Calculated properties

With LDA, we obtain for PbSnSeTe (P4/mmm) (+2% uniaxial strain along [110], other dimensions held) a mean distance to the closest neighbouring atom of 3.069 Å, a shortest Se–X distance (X in the first shell) of 3.069 Å and a largest Se–ligand distance in the first coordination shell of 3.146 Å.

Calculations on CrC (Fm-3m) with SCAN yield a mean atomic volume of 8.3 Å³/atom.

Calculations on PbZrO₃ (P4mm) (under biaxial strain of -2% in the (001) plane) with PET-MAD-S 1.6 (machine-learned potential) yield a ΔE vs. the undeformed cell of 8.287 meV/atom and an avg. in-plane stress (+ = tension) of -4.417 GPa.

Calculations on Ag₂GaAlO₄ (C2/m) (at 5 GPa) with PBE+D3(BJ) yield a calculated smallest valence-to-conduction band gap at the same k-point of 1.348 eV.

Calculations on SrPbTi₂O₆ (I4̄2m) (under biaxial strain of -1% in the (001) plane) with GGA-PBE yield an orientationally averaged effective hole mass (harmonic average) of 0.966 m₀.

With r²SCAN+rVV10, we obtain for Sn₂SbNbO₆ (Amm2) a calculated energy gap of 1.35 eV.

With TPSS, we obtain for BiO₂ (P4₂/mnm) a density of states N(E) averaged over approximately EF ± 0.2 eV of 0.370 states/eV per atom.

Calculations on Si3C (R3m) (at 5 GPa) with r²SCAN yield a mean atomic volume of 14.1 Å³/atom.

With HSE06@PBE, we obtain for CdSnO₂ (P4mm) a calculated energy gap of 1.12 eV.

Calculations on an atomically thin sheet of NaSbSeTe with GGA-PBEsol yield a formation energy per atom of -0.49 eV atom⁻¹.

In experiments on InTe (I4/mcm), the formation enthalpy is -17.2 kcal/mol (298 K). Calculations on InTe (P6₃/mmc) with LDA yield a formation energy per atom of -0.32 eV atom⁻¹.

With r²SCAN, we obtain for ordered Sn₂.₂₅Si₀.₇₅O₄ (C222) a ρ of 5.810 g/cm³, a mean distance to the closest neighbouring atom of 1.913 Å, an a of 11.73 Å, a b lattice parameter of 11.98 Å, a c-axis length of 5.728 Å and an average Si-site bond length (6 nearest neighbors) of 1.829 Å.

Calculations on ScCu2InO4 (P-3m1) (+2% biaxial strain in the (0001) plane) with GGA-PBEsol yield a mean atomic volume of 13.4 Å³/atom.

Calculations on an atomically thin sheet of BiSbTe₃ (+1.5% equibiaxial in-plane strain) with HSE06@PBE yield a calculated energy gap of 1.07 eV.

Calculations on GaZr (P6̄m2) (with the lattice vectors of HfZr) with GGA-PBE (remark: without LO-TO splitting) yield a highest optical phonon frequency at Γ of 165 cm-1.

As measured, Mg (P63/mmc) has a volume of 23.24 Å³/atom (diffraction). Calculations on hcp Mg (P63/mmc) with RPBE yield a mean atomic volume of 23.6 Å³/atom.